Crystal	Space group	System	observed	Method	Remark	Result
MgO	Fm-3m	+1.5% uniaxial strain parallel to [110]	unstrained MgO (rock salt, Fm-3m): band gap 7.7 eV	GW (G0W0@PBE)	-	calculated bandgap 6.70 eV
MnFeCoSn	F-43m	-	saturation moment per atom 1.025 μB (5 K, SQUID-VSM magnetometry)	LDA	-	total magnetic moment per atom 1.03 μ_B/atom
Au2SnBi	P-6m2	-	-	MACE-MPA-0 (machine-learned potential)	-	C44 16.19 GPa; Poisson's ratio from the Hill-averaged bulk and shear moduli 0.415; aggregate compressional wave velocity VP 2.655 km/s; transverse sound velocity vt of the polycrystalline aggregate 1.014 km/s; ΘD (elastic) 116.9 K
Cu₁₀Hg₂Sb₄S₁₃	I-42m	-1% (001) biaxial strain	-	SevenNet-l3i5+D3(BJ) (machine-learned potential)	-	cell volume per atom 19.1 Å^3/atom
ordered In₀.₅Ga₀.₅P	P-4m2	lattice parameters set to InGaAs₂ values	-	LDA	-	bulk modulus 45 GPa
FePd₃Ni₃Al	P-4m2	-	-	SCAN	-	total magnetic moment per atom 0.74 μ_B/atom
CaSnO₃	Amm2	-	-	WC	doubtful: it includes the strain energy of another functional's geometry	energy relative to the Pm-3m phase -27.44 meV/atom
MnFePt₆	P4/mmm	lattice parameters set to MnFeNi₆ values	-	LDA	-	electronic density of states near the Fermi level (within about 0.2 eV) 1.117 states/eV per atom; maximum local spin moment 0.000 μB
PtNi₃GeSi₃	Pm	-1% (010) biaxial strain	-	PBE	-	maximum distance from Pt to its first-shell neighbors 2.817 Å; out-of-plane strain ε⊥ for the (010) orientation 1.238 %
NbAl	Cmme	-	-	PET-OMat-S (machine-learned potential)	-	cell volume per atom 17.2 Å^3/atom
ordered Si₀.₆₂₅Ge₀.₃₇₅	P-43m	+2.4% (111) biaxial strain, out-of-plane dimension fixed	-	GW (G0W0@PBE)	-	calculated bandgap 0.84 eV
In7AlP8	P-42m	-	-	r2SCAN	-	directionally averaged hole effective mass (harmonic mean) 0.208 m_0
GaSe	-	freestanding sheet	-	PBE	-	conduction-band effective mass 0.16 m_0
SnGeSi₅C₅	Cm	-	-	r2SCAN	-	a-axis length 16.70 Å; b lattice parameter 2.970 Å; lattice parameter c 10.17 Å; mass density 3.226 g/cm^3; average distance from each atom to its closest neighbor 1.857 Å; conventional unit cell angle β 127.0 deg
SrSnS3	P63mc	-	-	r2SCAN	-	ΔEf -1.12 eV/atom
WO3	P21/c	-	WO3 (yellow, P21/c): formation enthalpy -200.8 kcal/mol (298 K)	LDA	-	ΔEf -2.49 eV/atom